r2SCAN meta-GGA run on Ti7TaN8 in Fm-3m, B at infinite dilution finished: N-site substitutional solution enthalpy of B = -0.10 eV, solution energy of B on the N site at saturation = 1.28 eV, change in supercell volume on replacing one nitrogen atom with boron = 3.1 Å³
r2SCAN meta-GGA run on Zr3WN6 in Ia-3 (remark: no self-trapped carrier was found) finished: STH binding energy = 0.00 eV
r2SCAN meta-GGA run on Zr2GaC in P63/mmc, interstitial hydrogen atom (H_i) finished: binding energy of an extra hydrogen atom to the host lattice = 0.30 eV, excess volume of the cell with one added H atom over the pristine cell = -1.3 Å³, net spin moment change of the simulation cell after inserting one hydrogen atom = 0.00 Bohr magnetons
r2SCAN+U run on Sr7Cu8FeO16 in Fmm2 (remark: the magnetic order is undecided) finished: magnetization M = 0.12 Bohr magnetons per atom
r2SCAN+rVV10 run on rock salt SrO finished: ΔEf = -3.05 eV/atom [experiment: formation enthalpy -141.1 kcal/mol (298 K)]
r2SCAN meta-GGA run on Gd2HgS4 in I-42d finished: D_calc = 6.01 g/cm^3, decomposition energy (negative if stable) = 61 meV/atom, atomization energy per atom = 4.59 eV/atom
r2SCAN meta-GGA run on Ni6GaSi in P4/mmm finished: signed spin polarisation of the current (majority +, minority −) = -3 %, lowest plasma frequency ωp along any direction = 2.55 eV, ωp (maximum over directions) = 2.69 eV, ρλ product = 17.1 10⁻¹⁶ Ω m², resistivity times electron mean free path along the axis where the product is smallest = 16.7 10⁻¹⁶ Ω m², highest ρλ among the transport axes = 18.0 10⁻¹⁶ Ω m²
RPBE run on In3SbTe2 in Immm, (010) surface (remark: relaxed again to a volume 9% larger than its try's) finished: RPBE adsorption energy of CO = -0.02 eV
r2SCAN meta-GGA run on Sc2RuRh(1 1 0) surface in Fm-3m finished: E_ads(C) from r2SCAN = 1.15 eV, ΔE_CH3* (r2SCAN) = -0.28 eV, atomic carbon adsorption energy minus CH3 adsorption energy from the r²SCAN meta-GGA = 1.43 eV
r2SCAN meta-GGA run on rock salt ZrC in Fm-3m finished: volume = 13.1 Å³/atom [experiment: volume 12.98 Å³/atom (298 K, diffraction)]
r2SCAN meta-GGA run on BiAuO2 in P63/mmc, (11-20) surface finished: surface energy γ = 0.06 J/m²
r2SCAN+rVV10 run on SrInAlSe4 in P4/nbm finished: minimum eigenvalue of the hole effective-mass tensor = 0.80 m_0, mh* along the heaviest direction = 1.64 m_0, splitting between the spin-up and spin-down valence band maxima = 0.00 eV, energy separation to the next band at the valence band maximum = 0.32 eV
HSE06 hybrid DFT run on Ba3Bi2TeO9 in P-3c1 finished: theoretical Eg^dir = 3.28 eV, bandgap calculated with spin–orbit coupling (SOC) = 2.23 eV
r2SCAN meta-GGA run on SrGaIrO6 in P312 finished: ΔEf = -1.60 eV/atom
r2SCAN+rVV10 run on LiPbInO4 in P4322 finished: bulk modulus B0 = 95 GPa
r2SCAN meta-GGA run on Ta3N5 in Cmcm finished: theoretical hydrostatic band-gap deformation potential (∂Eg/∂ ln V) = 0.09 eV, dE_g/dP = -0.3 meV per GPa, theoretical volume deformation potential of the minimum direct band gap = -0.62 eV
r2SCAN meta-GGA run on Sc3Zn in Pm-3m finished: ΔEf = -0.10 eV/atom
revTPSS run on B2 RhGa in Pm-3m finished: volume = 13.4 Å³/atom [experiment: volume 13.55 Å³/atom (diffraction)]
r2SCAN+rVV10 run on Y5Ni2Bi in I4/mcm finished: D_calc = 6.48 g/cm^3, decomposition energy (negative if stable) = 21 meV/atom, atomization energy per atom = 4.74 eV/atom, electronic density of states at the Fermi level N(EF) = 0.83 per eV per atom
r2SCAN+rVV10 run on SrIrBe in P4/nmm finished: D_calc = 8.21 g/cm^3, decomposition energy (negative if stable) = 186 meV/atom, atomization energy per atom = 4.71 eV/atom, electronic density of states at the Fermi level N(EF) = 0.46 per eV per atom
r2SCAN meta-GGA run on MnCoAl5 in Cmcm finished: volume = 14.1 Å³/atom
r2SCAN meta-GGA run on MgAl5O7N in R3m finished: self-trapped hole level depth = 2.25 eV, STH binding energy = 0.883 eV
r2SCAN meta-GGA run on PbLa2O2(1 0 3) surface in I4/mmm finished: work function φ = 2.93 eV
r2SCAN meta-GGA run on ErAsO4(3 1 0) surface in I41/amd finished: surface energy γ = 0.91 J/m²
DFT-LDA run on Mo3Re2C in P4132, compare: mixture finished: V0 (LDA) = 13.27 Å³/atom, LDA formation energy = -0.022 eV/atom
r2SCANh run on Ag8Cd4GeSi3S16 in I-4m2 finished: magnetization M = 0.00 Bohr magnetons per atom
HSE06 hybrid DFT run on La3NdO6 in R-3 (remark: 4f levels left out) finished: theoretical electronic band gap = 5.11 eV
r2SCAN meta-GGA run on Th4GeAs3 in Pm-3m finished: magnetization M = 0.00 Bohr magnetons per atom
RPBE run on SrCu4As2 in R-3m (remark: −0.75 eV and −0.24 eV on other faces) finished: RPBE ΔE_ads(*H) = -0.10 eV
r2SCAN meta-GGA run on Tm2Hg in Pnma (remark: 4f levels left out) finished: theoretical electronic band gap = 0.00 eV
r2SCAN meta-GGA run on HoY3 in P63/mmc finished: modulus of rigidity (G) = 29 GPa, Young's modulus E = 70 GPa
r2SCAN meta-GGA run on Ag2Ga2Se3S in C2 finished: magnetization M = 0.00 Bohr magnetons per atom